Calculated properties

Calculations on MgCd2SSe2 [No. 36] with PBEsol yield a lattice parameter a of 12.63 Å, a lattice parameter b of 7.272 Å, a c-axis lattice parameter of 6.842 Å, a mass per unit volume of 4.641 g/cm^3 and a mean nearest-neighbor separation of 2.515 Å.

Calculations on ScNiLiAl [No. 216] with r2SCAN yield a lattice parameter a of 6.151 Å, a mass per unit volume of 3.926 g/cm^3 and a mean nearest-neighbor separation of 2.663 Å.

Calculations on CaPtGa6 [No. 123] ((001) plane strained biaxially by +1%) with r2SCAN yield a lattice parameter a of 4.337 Å, a c-axis lattice parameter of 8.085 Å, a mass per unit volume of 7.135 g/cm^3, a mean nearest-neighbor separation of 2.627 Å, a distance from calcium to the closest atom in its first coordination shell of 3.298 Å and a longest Ca–neighbour distance in the first coordination sphere of 3.427 Å.

Calculations on Y2ScAlO6 [No. 148] (+1.6% [0001] uniaxial strain) with PBEsol yield a lattice parameter a of 5.456 Å, a c-axis lattice parameter of 13.25 Å, a mass per unit volume of 5.043 g/cm^3, a mean nearest-neighbor separation of 1.990 Å, a distance from scandium to the closest atom in its first coordination shell of 2.080 Å and a longest Sc–neighbour distance in the first coordination sphere of 2.080 Å.

With PBEsol, we obtain for LaLuSc2Se6 [No. 156] a lattice parameter a of 4.394 Å, a c-axis lattice parameter of 14.73 Å, a mass per unit volume of 5.915 g/cm^3, a mean nearest-neighbor separation of 2.770 Å, a distance from lanthanum to the closest atom in its first coordination shell of 2.851 Å and a longest La–neighbour distance in the first coordination sphere of 3.377 Å.

With r2SCAN, we obtain for α-TiPt (+4.5% [010] uniaxial strain) a lattice parameter a of 4.534 Å, a lattice parameter b of 2.888 Å, a c-axis lattice parameter of 4.822 Å, a mass per unit volume of 12.78 g/cm^3, a mean nearest-neighbor separation of 2.737 Å and a distance from platinum to the closest atom in its first coordination shell of 2.737 Å. In experiments on TiPt (Pmma), a = 4.592, b = 2.761, c = 4.838 Å (powder, on the paper's own axes).

Calculations on Zn3SeTe2 [C222] (+0.75% biaxial strain in the (001) plane) with HSE06 yield a lattice parameter a of 4.298 Å, a lattice parameter b of 7.246 Å, a c-axis lattice parameter of 9.447 Å, a mass per unit volume of 5.986 g/cm^3, a mean nearest-neighbor separation of 2.616 Å and a distance from zinc to the closest atom in its first coordination shell of 2.560 Å.

With r2SCAN, we obtain for TaVIr2 [No. 123] (P4/mmm-type order, 100% pairs of dissimilar atoms) a lattice parameter a of 2.810 Å, a c-axis lattice parameter of 7.521 Å, a mass per unit volume of 17.24 g/cm^3 and a mean nearest-neighbor separation of 2.735 Å.